Computed values

Heusler LiIrGa$_2$ by optB86b-vdW (remark: doubtful: it includes the strain energy of another functional's geometry) -> ΔE$_f$ -0.5 eV per atom
P$_2$SeS$_2$ (No. 8) by optB86b-vdW (remark: doubtful: it includes the strain energy of another functional's geometry) -> ΔE$_f$ -0.1 eV per atom
In$_2$AlGa$_3$N$_6$ (No. 1) by GGA-PBE -> hole effective mass (harmonic mean over directions) 0.415 m_0
willemite-II silicon nitride (No. 220), selenium at the nitrogen position, 1 in 16 by GGA-PBEsol -> cell length a 6.583 angstrom, mean distance between the dopant and its 3 nearest neighbours 2.242 angstrom, volume change per atom 5.950 %
yttrium monochloride (YCl), sulfur at the chlorine position in a sheet, 5.56% S by GGA-PBEsol (remark: doubtful) -> mean density of states in a window of roughly ±0.4 eV centred on E$_F$ 1.082 states/eV per atom
CrSBr (Pmmn), sheet, 1 layer by rev-vdW-DF2 -> avg. NN distance r$_{NN}$ 2.421 angstrom, vertical height h between the lowest and highest atoms 5.638 angstrom, cell length a 3.510 angstrom, lattice parameter b 4.696 angstrom
PtPb$_4$ (No. 125), (101) facet, 8.9 Å film by r2SCAN+SOC -> mean density of states in a window of roughly ±0.2 eV centred on E$_F$ 0.485 states/eV per atom
ε-triiron nitride by LAK -> mean density of states in a window of roughly ±0.4 eV centred on E$_F$ 0.655 states/eV per atom, spin polarization near the Fermi level -25.75 %, highest spin magnetic moment among all atomic sites 2.600 Bohr magnetons; vs observed: ordered moment = 2 μB (powder, for Fe, SQUID magnetometry)